Yb7Co4InGe12 (P4/m): calculated and measured properties

Volume. Calculations give 18.47 Å³/atom with r²SCAN. Experiment gives 18.33 Å³/atom (293 K, diffraction).